Simulation summary

Measurements on SnTe (Fm-3m) find a volume of 31.11 Å³/atom (diffraction). Calculations on rock salt tin telluride with rSCAN yield a volume of 32.3 Å³ per atom.